Calculated properties

According to rev-vdW-DF2, FeNbSe$_4$ (space group P-6m2, hexagonal) ((0001) in-plane biaxial strain of -2.4%) has a net magnetic moment μ of 0.25 Bohr magnetons per atom.
At the PBE level, NbAlB$_4$ (space group Pmmm, orthorhombic) shows a formation energy from the elements of -0.35 eV per atom.
At the PBEsol level, Ag2Ga2SeTe3 (space group Fmm2) (on the lattice of In2Ga2SeTe3) shows a mean nearest-neighbor separation of 2.616 Å and an average nearest-neighbor distance at the 10-coordinate Ag site of 3.367 Å.
At the PW91 level, CaCN$_2$ (space group R-3m, rhombohedral) (sheared by +4.5% between the [0001] and [1-100] axes) shows an electron effective mass m* of 0.62 m₀.
At the PBEsol level, CsMn$_2$P$_2$ (space group I4/mmm, tetragonal) (remark: doubtful: the run may have ended in a false, metastable or unconverged electronic or spin state) shows a lowest zone-centre optic mode frequency (negative when imaginary) of 71.30 1/cm.
At the PET-OMAD-S (machine-learned potential) level, Co$_2$C (space group Pnnm, orthorhombic) ((001) in-plane biaxial strain of +3.6%) shows an average volume per atom of 9.1 Å3/atom. When unstrained Co2C (Pnnm) is measured, the volume is 9.38 Å³/atom (diffraction).
At the PBEsol level, orthorhombic LaScO3 (space group Pnma) (+1.5% uniaxial strain along [100]) shows a lowest zone-centre optic mode frequency (negative when imaginary) of 89.55 1/cm.
At the rev-vdW-DF2 level, WMoSeTe$_3$ (space group P3m1, trigonal) ((0001) in-plane biaxial strain of -1.5%) shows an a-axis lattice constant of 3.425 Å, a cell parameter along the c axis of 13.91 Å, a mass density of 8.714 g/cm^3, a mean nearest-neighbor separation of 2.666 Å, a shortest center-to-vertex distance in the Te coordination polyhedron of 2.719 Å and a maximum first-shell Te–neighbour separation r$_{max}$ of 2.723 Å.
At the vdW-DF level, a sheet of IrO2 (remark: without LO-TO splitting) shows a highest-frequency Γ mode without LO–TO splitting of 504 1/cm.
According to rev-vdW-DF2, ordered Ta$_{0.75}$Nb$_{0.25}$N (space group C2, monoclinic) (sheared by +1.12% between the [010] and [100] axes) has a reciprocal of the direction-averaged inverse hole effective mass of 0.178 m₀.
According to SCAN, half-Heusler YPdBi has a lowest zone-centre optic mode frequency (negative when imaginary) of 132.3 1/cm.
According to optB88-vdW, GaAlAsP (space group Pm, monoclinic) (uniaxial strain ∥ [010]: -1.5%) has an electron effective mass m* of 0.31 m₀.